First-principles data

Mn2NiIn3 [P4/mmm] / SOGGA / net spin moment 1.0 Bohr magnetons per atom
hexagonal IrNi5 [P-62m] / LDA / net spin moment 0.6 Bohr magnetons per atom
FeAu2In [Pmmm] / PBEsol / net spin moment 0.0 Bohr magnetons per atom
trigonal RbCoGaF6 [P312] / PBEsol / net spin moment 0.3 Bohr magnetons per atom
L12 ErPt3 / rVV10+U+SOC / net spin moment 0.7 Bohr magnetons per atom
tetragonal CoMn [P4/mmm] / LDA / net spin moment 0.0 Bohr magnetons per atom
Mo4Co3Pt3 [P3m1], on the lattice of Mo4Co3Ni3 / PBEsol / net spin moment 0.3 Bohr magnetons per atom
triclinic MnPd4 [P-1], +1% strain applied along the [010] axis / PBEsol / net spin moment 0.0 Bohr magnetons per atom
orthorhombic MgNi2O5 [Cmcm], opposite spins on successive (110) layers / r2SCAN / net spin moment 0.0 Bohr magnetons per atom
hexagonal Mn4CuGaC2 [P-6m2] / r2SCAN / net spin moment 1.3 Bohr magnetons per atom
full-Heusler MnCo2Si, biaxially strained by +1.6% in the (001) plane, cell otherwise fixed / PBEsol / net spin moment 1.2 Bohr magnetons per atom [measured: unstrained MnCo2Si (Heusler L2_1, Fm-3m): saturation moment per atom = 1.25 μB (low temperature magnetometry)]
tetragonal NbMn2Fe [P4/mmm] / WC / net spin moment 0.9 Bohr magnetons per atom
tetragonal Ir5CoAl4 [P4/mmm] / optB88-vdW+SOC / net spin moment 0.3 Bohr magnetons per atom
cubic Cu4As6N12O [I-43m] / PBEsol / net spin moment 0.1 Bohr magnetons per atom
Fe6GaSi [P-6m2] / MS2 / net spin moment 1.6 Bohr magnetons per atom
tetragonal holmium monoselenide [I4/mmm], +2% strain applied along the [100] axis / LDA / net spin moment 0.0 Bohr magnetons per atom